DFT results

TiHfCN (P4/mmm) / DFT (r2SCAN) (remark: without LO-TO splitting) / highest zone-center phonon 638 cm-1
W2Ta (P-3m1) / EAM (force field) (remark: without LO-TO splitting) / highest zone-center phonon 186 cm-1
Y2ScInN4 (R-3m) / DFT-PBEsol (remark: without LO-TO splitting) / highest zone-center phonon 581 cm-1
rock-salt NaF (Fm-3m) / DFT-PBEsol (remark: without LO-TO splitting) / highest zone-center phonon 244 cm-1 [measured: highest zone-centre phonon 250.5 cm⁻¹]
NiRuAl (P3m1) / MACE-MPA-0 (machine-learned potential) (remark: without LO-TO splitting) / highest zone-center phonon 335 cm-1
RuCuAl2 (P4/mmm) / DFT-PBEsol (remark: without LO-TO splitting) / highest zone-center phonon 413 cm-1
GaAl2N3 (I-4m2) / DFT-PBEsol (remark: without LO-TO splitting) / highest zone-center phonon 765 cm-1
GaAl2P2As (I-4m2) / DFT-PBEsol (remark: without LO-TO splitting) / highest zone-center phonon 437 cm-1
YScAlN3 (P3m1) / PET-OMat-S+D3(BJ) (machine-learned potential) (remark: without LO-TO splitting) / highest zone-center phonon 668 cm-1
PbSb2O6 (P-31m) / PET-OMAD-S (machine-learned potential) (remark: without LO-TO splitting) / highest zone-center phonon 619 cm-1
AgCuAl2 (P2/m) / DFT-PBEsol (remark: without LO-TO splitting) / highest zone-center phonon 342 cm-1
WP (P-6m2) / PET-OMAD-S (machine-learned potential) (remark: without LO-TO splitting) / highest zone-center phonon 405 cm-1